| Crystal | Space group | Case | measured | Method | Remark | Result |
|---|---|---|---|---|---|---|
| In2Ga3P4As | Cm | neutral P vacancy (next to 2 Ga and 2 In), 30-atom cell | - | HSE06 hybrid DFT | - | calculated widest gap near the Fermi level 1.009 eV; calculated gap between filled and empty levels 0.000 eV |
| wolframite-type ScNbO4 | P2/c | P substituting for O (next to 1 Nb and 2 Sc), 1 in 16 | undoped ScNbO4 (monoclinic wolframite-type, P2/c): band gap = 4.8 eV (powder, UV-vis diffuse reflectance) | HSE06 hybrid DFT | doubtful | calculated widest gap near the Fermi level 1.360 eV |
| CdCN₂ | R-3m | Zr replacing Cd (Zr_Cd), 1 out of 8 | - | HSE06 hybrid DFT | - | calculated widest gap near the Fermi level 3.217 eV; calculated gap between filled and empty levels 0.000 eV |
| MgCu2SiS4 | Pmn21 | Se substituting for S (site 2 of 3), 1 in 16 | undoped MgCu2SiS4 (Pmn21): optical gap = 3.2 eV (at an unstated temperature, by diffuse reflectance) | HSE06 hybrid DFT | - | calculated widest gap near the Fermi level 2.952 eV; calculated gap between filled and empty levels 2.952 eV |
| LaPtSbO6 | P312 | neutral Pt vacancy, 54-atom cell | - | HSE06 hybrid DFT | - | calculated widest gap near the Fermi level 3.256 eV; calculated gap between filled and empty levels 0.127 eV; net spin moment of the cell 4 μB; largest spin moment on one atom 0.311 μB |
| rock salt CdSe | - | - | CdSe (hexagonal, P63mc): band gap = 1.74 eV | HSE06 hybrid DFT | - | calculated widest gap near the Fermi level 0.348 eV; calculated gap between filled and empty levels 0.348 eV |
| ZrSiC2 | P3m1 | In substituting for Zr, 1 in 9 | - | GGA-PBEsol | - | calculated widest gap near the Fermi level 0.524 eV; calculated gap between filled and empty levels 0.000 eV |
| calcium lead titanium oxide CaPbTi₂O₆ | Amm2 | neutral native Ti interstitial (Tiᵢ), 40-site supercell | - | OFR2 | - | calculated widest gap near the Fermi level 2.119 eV; calculated gap between filled and empty levels 0.000 eV |
| Cd₃AsCl₂Br | Pm | S replacing Cl (S_Cl) (2-fold site), 1 out of 8 | - | DFT-LDA | - | calculated widest gap near the Fermi level 0.446 eV; calculated gap between filled and empty levels 0.000 eV |
| scandium lead zirconium oxide Sc₂PbZrO₆ | R3 | - | - | DD-RSH-CAM | - | calculated widest gap near the Fermi level 5.411 eV; calculated gap between filled and empty levels 5.411 eV |
| LiNbO3-type ZnGeO3 | R3c | - | - | GW (G0W0 from HSE06) | - | calculated widest gap near the Fermi level 4.521 eV; calculated gap between filled and empty levels 4.521 eV |
| ordered Cd₀.₅Zn₀.₅S₀.₁₂₅Se₀.₈₇₅ | Pm | Tl replacing Cd (Tl_Cd) (site 4 of 4), 1 out of 8 | - | HSE06 hybrid DFT | doubtful | calculated widest gap near the Fermi level 0.926 eV; net spin moment of the cell 0.000 μB; largest spin moment on one atom 0.000 μB |